DFT results

YGaO$_{3}$ in P3m1, #156 was studied in RPBE (remark: doubtful: it relaxed to a cell whose proportions differ from the given one's by over 8%), where its volume equals 15 Å^3/atom.
Re$_{2}$AgGa in P4/mmm, #123 (under 8 GPa pressure) was studied in PBEsol, where its computed VBM–CBM gap equals 0.0 eV.
CuPt-ordered InAs$_{0.5}$Sb$_{0.5}$ in R3m, #160 (under biaxial strain of +0.75% in the (10$\bar{1}$0) plane) was studied in CHGNet 0.3.0 (machine-learned potential), where its E(ε) − E(0) equals 0.028 meV per atom and its avg. in-plane stress (+ = tension) equals -0.006 GPa.
Nb2CB in R-3m (on the lattice of Mo2CB) was studied in LDA, where its computed VBM–CBM gap equals 0.0 eV.
Within PET-MAD-S 1.6+D3(BJ) (machine-learned potential), GeSi4C5 in I-4m2 is found to have a Hill-averaged shear modulus G$_{H}$ of 173.2 GPa, a VRH-averaged elastic modulus E of 405.6 GPa, a single-crystal elastic constant C11 of 473.7 GPa, a single-crystal elastic constant C12 of 17.19 GPa, a single-crystal elastic constant C13 of 128.3 GPa and a single-crystal elastic constant C33 of 355.0 GPa.
Within LDA, CuAu-ordered GaAs$_{0.5}$Sb$_{0.5}$ (under biaxial strain of -2.4% in the (001) plane) is found to have a frequency of the lowest Γ-point optical mode (negative values denote imaginary frequencies) of 60.54 cm⁻¹.
SnGeSi14 in P-42m (+4.5% uniaxial strain along [001], other dimensions held) was studied in r2SCAN, where its σ (uniaxial, tension positive) equals 6.720 GPa.
Within r2SCAN, NbBiI in P3m1, #156 is found to have a computed VBM–CBM gap of 0.0 eV.
Within CHGNet 0.3.0 (machine-learned potential), SrCu$_{2}$As$_{2}$ in P$\bar{3}$m1, #164 (under biaxial strain of -2.4% in the (0001) plane) is found to have an E(ε) − E(0) of 3.453 meV per atom and an avg. in-plane stress (+ = tension) of -0.935 GPa.
Pb$_{5}$ZnS$_{4}$Se$_{2}$ in C2/m, #12 was studied in SevenNet-l3i5 (machine-learned potential), where its Hill-averaged shear modulus G$_{H}$ equals 14.55 GPa, its VRH-averaged elastic modulus E equals 35.34 GPa, its Hill-averaged Poisson ratio equals 0.214, its longitudinal sound velocity v$_{l}$ (polycrystalline) equals 2.378 km/s, its transverse sound velocity v$_{t}$ of the polycrystalline aggregate equals 1.434 km/s and its Debye temperature (elastic) equals 157.1 K.
Within LDA, CdSnS2 in R3m (+1.5% uniaxial strain along [1-100], other dimensions held) is found to have an orientationally averaged effective hole mass (harmonic average) of 0.257 mₑ, an E(ε) − E(0) of 0.983 meV per atom and a σ (uniaxial, tension positive) of 0.823 GPa.
Within PBE, Cd$_{3}$S$_{2}$Se in P3m1, #156 (biaxially strained by -3% in the (0001) plane, cell otherwise fixed) is found to have a frequency of the lowest Γ-point optical mode (negative values denote imaginary frequencies) of 29.78 cm⁻¹.
Within r2SCAN, MgCr$_{2}$O$_{4}$ in I4$_{1}$/amd, #141 (under biaxial strain of +2% in the (001) plane) is found to have a net spin moment of 0.0 Bohr magnetons per atom.
ordered GaAs$_{0.75}$P$_{0.25}$ in Cm, #8 (under biaxial strain of -2% in the (001) plane) was studied in PET-MAD-S 1.6 (machine-learned potential), where its volume equals 22 Å^3/atom.
TiCo in R$\bar{3}$m, #166 was studied in PET-OMat-S (machine-learned potential), where its E$_{form}$ equals -0.1 eV per atom. Measurements on TiCo (Pm-3m) find a formation enthalpy of -82.6 kJ/mol (298 K, direct synthesis calorimetry).
Within r2SCAN, La$_{2}$YAlO$_{6}$ in C2/m, #12 (cell parameters taken from La$_{2}$ScAlO$_{6}$) is found to have an orientationally averaged effective hole mass (harmonic average) of 1.361 mₑ.
Sr$_{2}$HfTiO$_{6}$ in P4/mmm, #123 (under biaxial strain of -1.5% in the (001) plane) was studied in PBEsol, where its unit-cell parameter a equals 5.559 angstrom, its lattice constant c equals 4.054 angstrom, its ρ equals 6.595 g/cc, its mean nearest-neighbour distance equals 2.117 angstrom, its minimum first-shell coordination distance d$_{min}$ of Sr equals 2.779 angstrom and its longest Sr bond length in the first coordination shell equals 2.824 angstrom.
spinel MnCr2S4 in Fd-3m was studied in LAK (remark: not the ground state), where its largest on-site spin moment equals 4.359 Bohr magnetons. As measured, MnCr2S4 (Fd-3m) has an ordered moment of 4.7 μB (powder, for Mn, 4.2 K, neutron diffraction).
K3NaCr2O8 in P-3m1 (+2% biaxial strain in the (10-10) plane) was studied in PBEsol, where its lattice constant c equals 7.635 angstrom, its ρ equals 2.744 g/cc, its mean nearest-neighbour distance equals 1.919 angstrom, its minimum first-shell coordination distance d$_{min}$ of Cr equals 1.630 angstrom, its longest Cr bond length in the first coordination shell equals 1.656 angstrom and its strain along the (10$\bar{1}$0) plane normal equals -1.479 %. Experimentally, unstrained K3NaCr2O8 (P-3m1) has a = 5.858, c = 7.523 Å. Experimentally, unstrained K3NaCr2O8 (hexagonal, P-3m1) has a density of 2.767 g/cm³.
Within PET-OMat-S+D3(BJ) (machine-learned potential), rock-salt AgBr in Fm-3m is found to have an E$_{form}$ of -0.5 eV per atom. Experimentally, it has a formation enthalpy of -100.4 kJ/mol, or -0.5203 eV/atom (bromargyrite, 298 K).
Within MS2, an atomically thin sheet of ordered SnS$_{1.25}$Se$_{0.75}$ (remark: doubtful) is found to have an ionization potential (IP) of 6.3 eV.
Within PBE, Ga5AlP3As3 in Pm (+2.4% biaxial strain in the (010) plane) is found to have a longest As bond length in the first coordination shell of 2.537 angstrom and a strain along the (010) plane normal of -1.067 %.
Within LDA, NbMo$_{3}$C$_{2}$N$_{2}$ in Pm, #6 (under biaxial strain of -2.4% in the (010) plane) is found to have a volume of 10 Å^3/atom.
Within rev-vdW-DF2, B$_{2}$NP in Pmm2, #25 (under 1.5 GPa pressure) (remark: doubtful) is found to have an orientationally averaged effective hole mass (harmonic average) of 0.477 mₑ.